According to GGA-PBE, CuGeO2 (P4/nmm, no. 129) has a density of states within about 0.2 eV of the Fermi level of 0.309 states/eV per atom.
At the PBE+rVV10L level, B2NAs (P-6m2) (on the lattice of B2NP) shows a density of states within about 0.2 eV of the Fermi level of 0.002 states/eV per atom.
At the GGA-PBEsol level, Pd (Fm-3m) shows an elastic constant C44 of 77.80 GPa. In experiments on it, the C44 is 71.2 GPa (0 K, adiabatic).
According to GGA-PBE, a 2D slab of FeSe (+0.8% equibiaxial in-plane strain) (remark: doubtful) has a mean distance to the nearest neighbour of 2.303 Å, a height between the outermost atoms of 2.729 Å, a shortest distance from Se to its first shell of neighbours of 2.303 Å and a longest distance from Se to its first shell of neighbours of 2.303 Å.
According to SevenNet-l3i5 (machine-learned potential), Ba3ZrTi2S9 (P4mm, no. 99) has an energy of formation of -1.68 eV/atom.
According to SevenNet-0 (machine-learned potential), TaNb3W4Mo4 (Cm, no. 8) (under uniaxial strain of -1.5% in the [100] direction) has a volume of 16.7 Å³/atom.
At the PW91 level, Ba2TiSnO6 (P4/mmm, no. 123) (under uniaxial strain of +2.4% in the [001] direction) shows a mean electron mass of 0.28 m_e.
At the GGA-PBEsol level, WMo (Cmmm, no. 65) (remark: without LO-TO splitting) shows a top optical phonon of 252 cm-1.
According to GGA-PBEsol, α-Zr ((0001)-plane biaxial strain: -3.6%, cell clamped out of plane) has a lowest optical phonon at the zone centre (negative if imaginary) of 47.40 cm⁻¹.
At the GGA-PBE level, CrNiHgZn (P4mm) (at 8 GPa) shows a density of states within about 0.2 eV of the Fermi level of 0.472 states/eV per atom, a mean Fermi velocity of 4.160 10⁵ m/s, a spin polarisation near the Fermi level of -21.10 % and a largest spin moment on one atom of 3.066 μB.
At the PET-OMAD-S (machine-learned potential) level, CuAu-type CuInS2 (under uniaxial strain of -1% in the [100] direction) shows a volume of 20.7 Å³/atom. Measurements on unstrained CuInS2 (I-42d) find a volume of 21.20 Å³/atom (diffraction).
According to WC, TaNbSb2 (Cm, no. 8) has an energy of formation of -0.03 eV/atom.
According to HSE06@PBE, Pb2SeTe (P4mm) has a calculated band gap of 0.68 eV. Experiment gives PbSe0.5Te0.5 (alloy, Fm-3m) a band gap of 0.3 eV (300 K, optical gap).
At the PBE0@PBE level, Mg2H2GeO5 (Imm2, no. 44) (strained +3% in shear between [010] and [001]) shows a calculated smallest direct gap of 6.531 eV.
At the PET-OMat-S (machine-learned potential) level, V2PbGe (Pmmm) (remark: without LO-TO splitting) shows a top optical phonon of 297 cm-1.
At the GGA-PBE level, WMoO4 (P21/c) shows a volume of 11.2 Å³/atom.
According to GGA-PBEsol, AuCd (Pnma, no. 62) has a density of 14.11 g/cm³, a mean distance to the nearest neighbour of 2.891 Å, a lattice constant a of 5.185 Å, a lattice constant b of 4.802 Å, a lattice constant c of 5.848 Å and a mean distance from the Cd site to its 8 nearest neighbours of 2.939 Å. Experimentally, AuCd (trigonal, P31m) has a density of 14.02 g/cm³ (298 K, X-ray density, X-ray diffraction).
At the TPSS level, Pb2TiMnO6 (P4/mmm, no. 123) shows a net moment of 0.30 μB/atom.
At the GGA-PBEsol level, BiNbTe2 (P-3m1, no. 164) shows a density of states within about 0.2 eV of the Fermi level of 0.928 states/eV per atom and a mean Fermi velocity of 3.481 10⁵ m/s.
According to GW (G0W0@PBEsol), MgZnO2 (P-4m2) (at 10 GPa) has a calculated band gap of 4.04 eV. Experimentally, Mg0.5Zn0.5O (alloy) has a band gap of 4.5 eV (film, metastable solid solution).
According to SevenNet-0 (machine-learned potential), MgCu2S2Se (P3m1, no. 156) has an elastic constant C44 of 8.59 GPa.
According to PBE0@PBE, Ga3PAs2 (Imm2, no. 44) has a calculated smallest direct gap of 2.302 eV.
According to LDA (VWN), B2 AuZn has a density of states within about 0.2 eV of the Fermi level of 0.233 states/eV per atom and a mean Fermi velocity of 15.28 10⁵ m/s.
According to GGA-PBEsol, HfVS4 (P21/m) has a mean distance from the V site to its 7 nearest neighbours of 2.448 Å.
According to GGA-PBEsol, GeSiN2O (Cm) has a volume of 12.6 Å³/atom.
According to GGA-PBE, In3Li5O4 (C2/m, no. 12) has a volume of 14.0 Å³/atom.
According to r2SCAN+D4, a 2D slab of InS (+1.6% in-plane uniaxial strain perpendicular to the shortest lattice vector) has an ionization energy of 6.58 eV.
According to GGA-PBEsol, AuAg9In2 (Cmmm, no. 65) (under 12 GPa pressure) has a density of states within about 0.4 eV of the Fermi level of 0.284 states/eV per atom.
According to PBEsol+D3, In2GaP3 (Imm2) (+1.6% uniaxial strain along [010]) has a volume of 23.4 Å³/atom.
According to r2SCAN+D3(BJ)-ATM, CdSc2SnO6 (P-6m2, no. 187) has an energy of formation of -2.47 eV/atom.
At the rigid-ion Morse (force field) level, Zn2SnGeO6 (R3, no. 146) shows a volume of 10.2 Å³/atom.
At the GGA-PBE level, t-HfO2 (under uniaxial strain of +3% in the [100] direction) shows an energy relative to the unstrained cell of 6.220 meV/atom and a uniaxial stress, positive in tension of 5.793 GPa.